Q: What does DFT (PBEsol) give for hexagonal TaP [P-6m2]?
A: The enthalpy of formation is -1.01 eV/atom.

Task: estimate the r²SCAN+rVV10 result for a neutral sulfur vacancy (site 3 of 4) in monoclinic ordered Si0.25Ge0.75S2 [C2] (24-site supercell, all Δμ = 0 relative to the elemental phases) (remark: doubtful: it includes the strain energy of another functional's geometry).
Answer: ΔEf 2.21 eV

Q: What does DFT (PBEsol) give for a neutral Nb vacancy (3-fold site) in Ta3Nb2VN6 [P3] (36-atom cell)?
A: The average DOS within approximately ±0.4 eV of the Fermi level is 0.251 states/eV per atom.

Q: What does DFT-LDA give for orthorhombic InS(010) (film thickness 16.0 Å) (remark: doubtful: it includes the strain energy of another functional's geometry)?
A: The γ_surf is 0.88 J/m^2.

Q: What does DFT (PBEsol) give for a sheet of TiW2Se3Te3 (remark: doubtful)?
A: The average DOS within approximately ±0.4 eV of the Fermi level is 0.675 states/eV per atom.

Task: estimate the HSE03 result for the (100) surface of orthorhombic MgGeN2 [Pna21] (13.8 Å film).
Answer: theoretical energy band gap 2.37 eV
Experimentally, MgGeN2 (Pna21) has a band gap of 4.28 eV (film, optical transmittance).

Task: estimate the DFT (PBEsol) result for a neutral zirconium vacancy in monoclinic ordered Hf0.5Zr0.5O2 [C2/m] (supercell of 36 atoms).
Answer: mean radial shift ⟨Δr⟩ of the defect's first neighbours (negative if inward) 0.149 Å and max. displacement of host atoms 0.403 Å

Q: What does DFT (PBE) give for a bismuth substitutional on niobium in tetragonal NbO2 [I41/a] (substituted fraction x = 1/8)?
A: The lattice parameter a is 9.797 Å, the c-axis lattice parameter is 6.262 Å, the average bond length at the dopant site (6 nearest neighbors) is 2.304 Å and the relative change in volume per atom is 5.423 %.

Task: estimate the DFT-LDA result for the (11-20) surface of alpha-Zr [P63/mmc] (9.6 Å film).
Answer: average DOS within approximately ±0.4 eV of the Fermi level 1.468 states/eV per atom

Q: What does DFT (PBEsol) give for an iron substitutional on vanadium in a sheet of V2CO2 (substituted fraction x = 1/8)?
A: The average DOS within approximately ±0.4 eV of the Fermi level is 0.670 states/eV per atom, the near-EF spin polarization is -0.93 %, the total spin magnetic moment of the cell is 4.399 μB and the largest local magnetic moment (spin contribution) is 2.653 μB.

Q: What does DFT (PBE) give for a neutral Cr vacancy in TiCrC2 [R-3m] (28-atom cell, from the pure elements) (remark: doubtful: it includes the strain energy of another functional's geometry)?
A: The ΔEf is 4.45 eV.

Q: What does PET-OMAD-S+D3(BJ) (machine-learned potential) give for gray As [R-3m]?
A: The G_Hill is 45.38 GPa, the polycrystalline Young's modulus (Hill) is 112.1 GPa, the elastic constant C11 is 137.8 GPa, the elastic constant C12 is 49.55 GPa, the elastic constant C13 is 43.60 GPa and the elastic constant C33 is 96.59 GPa.
Experimentally, it has a Young's modulus of 75.8 GPa, a C11 of 130.2 GPa (single crystal, ultrasonic pulse echo), a C12 of 30.3 GPa (single crystal, ultrasonic pulse echo), a C13 of 62.3 GPa (α-As) and a C33 of 59.11 GPa (295 K, quoted from Pace et al.).

Q: What does DFT (PBE) give for scheelite-type LuVO4(001) (film thickness 5.5 Å)?
A: The electron affinity χ is 4.43 eV.

Task: estimate the DFT (PBEsol) result for monoclinic ordered TiSi0.5Ge0.5(010) [C2/m] (film thickness 7.3 Å).
Answer: work function 4.05 eV

Q: What does r2SCAN meta-GGA give for a niobium substitutional on hafnium in FeB-type HfSi (x_Nb = 12.5%)?
A: The lattice parameter a is 6.823 Å, the length of lattice vector b is 3.765 Å, the c-axis lattice parameter is 5.202 Å, the average bond length at the dopant site (7 nearest neighbors) is 2.715 Å and the relative change in volume per atom is -1.296 %.

Task: estimate the DFT (PBE) result for a tin substitutional on zinc (site 2 of 3) in trigonal ordered Mg0.5Zn0.5O [P3m1] (substituted fraction x = 1/9).
Answer: lattice parameter a 3.320 Å, c-axis lattice parameter 15.81 Å, average bond length at the dopant site (4 nearest neighbors) 2.298 Å and relative change in volume per atom 2.394 %

Task: estimate the r2SCAN meta-GGA result for a sheet of HfTiSi2Te8.
Answer: electron affinity χ 4.07 eV

Q: What does DFT (PBEsol) give for SiGe7 [P-43m]?
A: The highest zone-center phonon frequency of the computed cell is 376.8 1/cm and the alloy formation energy referenced to the Fd-3m phases of silicon and germanium is 6.047 meV per atom.

Task: estimate the DFT-LDA result for orthorhombic HfO2(100) [Pca21] (film thickness 10.4 Å) (remark: doubtful: it includes the strain energy of another functional's geometry).
Answer: γ_surf 2.04 J/m^2

Task: estimate the DFT (PBEsol) result for a freestanding sheet of ordered W0.5Mo0.5O2.
Answer: electron affinity χ 5.32 eV

Q: What does DFT (PBEsol) give for a neutral sulfur vacancy (site 3 of 3) in rhombohedral Cd6ZnS7 [R3] (supercell of 28 atoms)?
A: The theoretical widest gap in the density of states around EF is 1.758 eV and the theoretical HOMO-LUMO gap is 1.758 eV.

Task: estimate the DFT (PBEsol) result for hexagonal HfNiAl [P-62m].
Answer: theoretical density 9.618 g cm⁻³, mean nearest-neighbour distance 2.541 Å, lattice parameter a 6.812 Å, c-axis lattice parameter 3.405 Å and avg. distance from Hf to its 11 NNs 2.828 Å

Q: What does r2SCAN meta-GGA give for a (10-10) film of ZnO (about 14 Å thick, with Cd for the outermost Zn)?
A: The theoretical energy band gap is 0.79 eV.

Task: estimate the PET-OMat-S (machine-learned potential) result for an indium substitutional on aluminum in rhombohedral ordered Ga0.5Al0.5P [R3m] (substituted fraction x = 1/7).
Answer: substitution energy 0.55 eV

Task: estimate the DFT (PBEsol) result for rhombohedral ordered In0.8Ga0.2P [R3m].
Answer: theoretical smallest direct gap 0.470 eV
As measured, In0.8Ga0.2P (alloy, F-43m) has a band gap of 1.54 eV (single crystal, 300 K, direct, absorption).

Q: What does DFT (PBE) give for hexagonal MoB2 [P63/mmc]?
A: The average DOS within approximately ±0.4 eV of the Fermi level is 0.293 states/eV per atom.

Q: What does DFT (PBE) give for the (010) surface of Ag2CuSn [P21/m] (9.1 Å film)?
A: The work function is 4.50 eV.

Q: What does HSE06@PBE give for a freestanding sheet of rhombohedral B2O3 [R-3c] (3L)?
A: The theoretical energy band gap is 6.92 eV.
Experiment gives bulk B2O3 (α, hexagonal, P3121) a band gap of 9.0 eV.

Q: What does PBE+D3(BJ) give for HfZrS6 [Pm]?
A: The theoretical energy band gap is 1.01 eV.

Task: estimate the PBE+D3(BJ) result for thortveitite-type Mg2As2O7(110) (film thickness 10.3 Å) (remark: doubtful: it includes the strain energy of another functional's geometry).
Answer: γ_surf 0.74 J/m^2

Task: estimate the DFT (PBEsol) result for a neutral germanium vacancy (site 1 of 6) in trigonal SnSi5Ge6 [P3m1] (36-site supercell, all Δμ = 0 relative to the elemental phases).
Answer: ΔEf 2.57 eV

Q: What does r2SCAN meta-GGA give for rhombohedral TiHfCN(11-20) [R3m] (film thickness 6.3 Å)?
A: The work function is 3.28 eV.